| Crystal | Symmetry | System | lab value | Functional | Remark | Result |
|---|---|---|---|---|---|---|
| Cu2NiSn | Pm, monoclinic | under uniaxial strain of +1% in the [100] direction, other dimensions fixed | - | MACE-MPA-0 (machine-learned potential) | - | energy relative to the unstrained structure 0.754 meV atom⁻¹; longitudinal stress in uniaxial tension (+) or compression (−) 1.715 GPa |
| Hg2AsCl | P3m1, trigonal | at the lattice parameters of Cd2AsCl | - | DFT-PBE | - | mean nearest-neighbor separation 2.650 Å; Hg-site bond distance averaged over the first neighbor shell 2.714 Å |
| BiTe | Fm-3m, cubic | - | volume = 33.85 Å³/atom (diffraction) | PW91 | - | V/N 34 Å³ per atom |
| ordered Sc0.5Al0.5N | R-3m, rhombohedral | - | - | DFT (LDA) | without LO-TO splitting | highest Γ-point phonon frequency 697 1/cm |
| LaScAl2O6 | I-42m, tetragonal | - | - | SevenNet-0+D3(BJ) (machine-learned potential) | - | V/N 10 Å³ per atom |
| GaSe | Fm-3m | - | GaSe (P63/mmc): volume = 24.13 Å³/atom (diffraction) | DFT-PBE | - | V/N 21 Å³ per atom |
| In2Ga3AlN6 | Cm | +1.5% biaxial strain in the (100) plane, other dimensions held | - | BLYP | - | electron effective mass 0.12 m_0 |
| BaB6 | Pm-3m, cubic | - | volume = 11.11 Å³/atom (diffraction) | RPBE+D3 | - | V/N 11 Å³ per atom |
| Li5Bi | R32, rhombohedral | - | - | DFT-PBE | - | DOS within ~0.2 eV of EF 0.397 states/eV per atom |
| ZrSnSSe3 | P3m1, trigonal | +2.4% isotropic strain within the (0001) plane | - | DFT-PBEsol | - | directionally averaged hole effective mass (harmonic mean) 0.588 m_0 |
| HfSeTe | P2/m, monoclinic | uniaxially strained by -1.2% along [100] | - | PBE0 | - | calculated bandgap 0.0 eV |
| Sn2SSe3 | P-3m1 | -1% biaxial strain in the (0001) plane | - | DFT (LDA) | - | directionally averaged hole effective mass (harmonic mean) 0.502 m_0 |
| ordered Sb1.5P2As1.5Al2 | R3m, rhombohedral | - | - | r²SCAN+D3(BJ) | - | DOS within ~0.4 eV of EF 0.117 states/eV per atom |
| TaNbCN | P4/mmm, tetragonal | under uniaxial strain of +4.5% in the [001] direction, other dimensions fixed | - | PET-OMAD-S (machine-learned potential) | - | energy relative to the unstrained structure 33.88 meV atom⁻¹; longitudinal stress in uniaxial tension (+) or compression (−) 20.32 GPa |
| ordered Cs0.5K0.5MnF3 | P4/mmm, tetragonal | - | - | DFT (r2SCAN) | - | calculated band gap on the k-point mesh, which may exceed the true gap (0 if below 0.1 eV) 3.92 eV |
| Sc2SnHfO6 | R-3 | at 3 GPa | - | DFT-PBEsol | - | directionally averaged hole effective mass (harmonic mean) 1.595 m_0 |